Computed values

| crystal | symmetry | case | measured | functional | result |
|---|---|---|---|---|---|
| alpha-titanium trichloride | - | neutral interstitial H, cell size N_atoms = 32 | - | DFT (LDA) | electronic density of states near the Fermi level (within about 0.4 eV) 0.560 states/eV per atom; electron spin polarization in an energy window around E_F 66.03 %; cell spin magnetic moment 6.55 μ_B; maximum site-projected spin moment 0.827 μ_B |
| (0001)-oriented C40 tantalum disilicide surface | - | 6.6 Å thick film | TaSi2 (P6222): work function 4.71 eV (298 K) | DFT-PBEsol | work function 4.26 eV |
| MoTe4W | Cm | nanosheet, N = 3 layers | - | PET-OMat-S+D3(BJ) (machine-learned potential) | cleavage energy E_cl 0.59 J/m2 |
| FePd | R-3m | - | FePd (disordered fcc, Fm-3m): saturation moment per atom 1.5 μB (298 K, atomically disordered) | DFT-PBE | magnetic moment per atom 1.62 Bohr magnetons per atom |
| MoN2W | Pmm2 | O atom occupying a N lattice site (next to 2 Mo and 4 W), site fraction 1/16 | - | DFT-PBEsol | substitution energy E_sub -0.05 eV |
| (001)-oriented AlBiCo2 surface | P21 | 5.0 Å thick film | - | DFT-PBEsol | work function 3.92 eV |
| Hf2SSe2Te | P3m1 | neutral S antisite on the Te site, cell size N_atoms = 24 | - | optB88-vdW | electronic density of states near the Fermi level (within about 0.4 eV) 0.344 states/eV per atom |
| Mg3ZnSi4O12 | C2 | - | - | PBE0 | calculated energy gap 6.78 eV |
| lithium hydride | Fm-3m | Hg atom occupying a Li lattice site, site fraction 1/27 | - | WC | cell spin magnetic moment 0.911 μ_B; maximum site-projected spin moment 0.213 μ_B |
| (0001)-oriented dhcp cobalt surface | - | 18.2 Å thick film | Co (hcp, P63/mmc): work function 5.1 eV ((0001) face, 300 K, photoemission) | DFT (LDA) | work function 4.99 eV |
| (010)-oriented Si4TiV surface | P21/m | 7.1 Å thick film | - | PET-OMat-S (machine-learned potential) | surface energy per unit area 1.57 J/m2 |
| MnCoSb4 | P2/m | - | - | DFT-PBEsol | bulk modulus 91 GPa |